Calculated properties

compound; space group; system; functional; remark; result; expt.
monoclinic Pr₂Te₄O₁₁; C2/c; -; PBEsol; -; heat of formation -1.8 eV/atom; -
GaV4S8; F-43m; -; PBE0; -; spin magnetic moment of V 1.69 μ_B; GaV4S8 (rhombohedral lacunar spinel, R3m): ordered moment = 0.22 μB (for V, 1.5 K, powder neutron diffraction)
B2 thallium bromide; -; -; r2SCAN0; -; "highest Γ-point phonon frequency including LO-TO splitting 111 cm-1; νLO(Γ) 111 cm-1"; zone-centre LO phonon = 101 cm⁻¹ (infrared reflectivity oscillator fit)
corundum-type rhodium(III) oxide; -; single point on the r2SCAN geometry; RPA; -; heat of formation -0.8 eV/atom; Rh2O3 (phase not stated): formation enthalpy = -0.794 eV/atom (298 K)
inverse spinel nickel ferrite; Imma; -; HSEsol; without LO-TO splitting; highest optical phonon frequency at Γ 731 cm-1; NiFe2O4 (alloy, Fd-3m): highest zone-centre phonon = 705 cm⁻¹ (295 K, polarized Raman)
tetragonal LaAu₂Ge₂; I4/mmm; -; PBE; -; heat of formation -0.6 eV/atom; -
zircon-type thulium phosphate; -; -; LAK; -; heat of formation -3.3 eV/atom; formation enthalpy = -1965 kJ/mol (powder, 298.15 K, oxide-melt solution calorimetry)
calcite (calcium carbonate); -; -; PBE+D3; -; "C33 84.8 GPa; C44 34.1 GPa; C66 45.8 GPa"; C33 = 84 GPa (calcite), C44 = 32.69 GPa (calcite, single crystal, 300 K), C66 = 43.3 GPa (calcite, single crystal)
hexagonal lanthanum oxysulfide; -; -; r2SCAN; -; heat of formation -3.5 eV/atom; formation enthalpy = -1724 kJ/mol (powder, average of compiled experimental values)
SmScO3; Pnma; -; HSEsol; 4f levels left out; calculated lowest direct bandgap 6.26 eV; SmScO3 (Pnma): band gap = 5.55 eV (film, ellipsometry)
δ-yttrium sulfide; P2₁/m; single point on the r2SCAN geometry; B3LYP; -; calculated VBM–CBM gap 2.9 eV; band gap = 2.58 eV (monoclinic)
orthorhombic Co₂SiO₄ (cobalt orthosilicate); Pnma; -; r2SCANh; -; calculated VBM–CBM gap 3.0 eV; -
cubic strontium titanate; -; -; revTPSS; -; volume per atom 12 Å^3/atom; volume = 11.91 Å³/atom (diffraction)
CsCl-type GdRh; -; -; BLYP; -; heat of formation -0.9 eV/atom; formation enthalpy = -140 kJ/mol (298 K, high temperature calorimetry)
α-SrSiO3; C2/c; -; r2SCAN+D4; -; volume per atom 15 Å^3/atom; volume = 14.92 Å³/atom (293 K, diffraction)
Cs4Ge(P2Se6)2; Pca21; -; r2SCAN+rVV10; -; binding energy per atom relative to free atoms 3.25 eV/atom; -
CuCd(SeO3)2; P21/c; -; optB86b-vdW; in its own antiferromagnetic order; total magnetic moment per atom 0.0 μB per atom; -
K; Im-3m; -; vdW-DF-cx; -; bulk modulus B0 3 GPa; bulk modulus = 3.2 GPa (300 K)
monoclinic K₂EuSiSe₅; P2₁/c; -; B3LYP; -; heat of formation -1.2 eV/atom; -
tetragonal CeCu₂Si₂; I4/mmm; -; r2SCAN0; -; spin magnetic moment of Ce 0.99 μ_B; ordered moment = 0.1 μB (ThCr2Si2 type, for Ce, A-type, slight Si excess, spin-density wave, approximate)
stephanite (Ag₅SbS₄); -; -; PBEsol; -; "lattice parameter a 7.687 Å; cell length b 12.136 Å; unit-cell edge length c 8.573 Å"; a = 7.873, b = 12.467, c = 8.583 Å (diffraction, on the paper's own axes)
orthorhombic BaAg₂SnS₄; I222; single point on the r2SCAN geometry; DD-r2SCANH with spin-orbit coupling; -; calculated VBM–CBM gap 1.8 eV; band gap = 1.77 eV (orthorhombic, single crystal)
cubic Mg₃Al₂Si₃O₁₂; Ia3̄d; -; r2SCAN; -; calculated VBM–CBM gap 6.0 eV; band gap = 8.7 eV (pyrope, 300 K, normal-incidence specular reflectance)
AlB2-type chromium diboride; P6/mmm; -; r2SCAN+rVV10; -; heat of formation -0.4 eV/atom; formation enthalpy = -31 kcal/mol (C32, hexagonal)
NaV2O4; C2/c; -; HSE06; -; total magnetic moment per atom 0.4 μB per atom; -
rhombohedral BiI3; R-3; -; LAK; -; volume per atom 47 Å^3/atom; volume = 42.23 Å³/atom (diffraction)
cubic PrRu₄P₁₂; Im3̄; -; BEEF-vdW; -; bulk modulus B0 156 GPa; bulk modulus = 207 GPa (filled skutterudite)
Gd4GaSbS9; Aea2; -; HSEsol; -; calculated lowest direct bandgap 3.07 eV; band gap = 2.41 eV (orthorhombic)
orthorhombic lanthanum gallate; Pnma; -; r2SCAN+D3; of the electrons alone, at long wavelengths; "refr. index 2.15; refractive index anisotropy (Δn) 0.0372"; -
olivine-type Tm₂ZnS₄; -; -; r2SCAN+D4; -; volume per atom 23 Å^3/atom; volume = 23.21 Å³/atom (diffraction)
CsCl-type HfRu; -; -; AM05; -; total magnetic moment per atom 0.0 μB per atom; -
orthorhombic Os₂Si₃ (osmium sesquisilicide); Pbcn; -; HSE06; -; heat of formation -0.6 eV/atom; formation enthalpy = -0.429 eV/atom (298 K)